InCsF₄ (space group P4/mmm, tetragonal)
functional: HSE06
theoretical band gap: 6.3 eV

ZrHg₃S₂Cl₆ (space group P2₁/c, monoclinic)
functional: HSE06+D3
theoretical band gap: 4.0 eV

BeK₂Se₂ (space group Ibam, orthorhombic)
functional: HSE06
theoretical band gap: 3.8 eV

chalcopyrite SnZnAs₂, start: r²SCAN
functional: GW (G0W0 from r2SCAN)
theoretical band gap: 0.7 eV
measured: band gap = 0.7 eV (polycrystal, thermal gap from Arrhenius slope of high-temperature conductivity)

Li2TiS3 (space group C2/m)
functional: HSE06
theoretical band gap: 1.6 eV

Na5HfAs3 (space group P21/c)
functional: HSE06
theoretical band gap: 1.6 eV

AcLaTe (space group I4/mmm, tetragonal)
functional: r2SCAN+rVV10
theoretical band gap: 0.0 eV

NbSnS₄ (space group P-3m1, trigonal)
functional: r²SCAN
theoretical band gap: 0.0 eV

ZrNF (space group P2₁/c, monoclinic)
functional: DD-r2SCANH with spin-orbit coupling
theoretical band gap: 3.8 eV

BiAgRb₂F₆ (space group Fm-3m, cubic)
functional: HSE06
theoretical band gap: 4.0 eV

CsLuCdTe3 (space group Cmcm)
functional: HSE06
theoretical band gap: 2.2 eV

SiCl₂ (space group Pnma, orthorhombic)
functional: HSE06
theoretical band gap: 2.8 eV

Sn₂AgLiTe₃ (space group R3m, rhombohedral)
functional: HSE06
theoretical band gap: 0.8 eV

monoclinic GeAs (space group C2/m, monoclinic)
functional: HSE06
theoretical band gap: 0.7 eV
measured: band gap = 0.8 eV (monoclinic layered, single crystal, 77 K, scanning tunnelling spectroscopy)

SnCaSr (space group Pnma, orthorhombic)
functional: HSE06
theoretical band gap: 0.7 eV

NaAgBi2S4 (space group C2/m)
functional: HSE06
theoretical band gap: 1.6 eV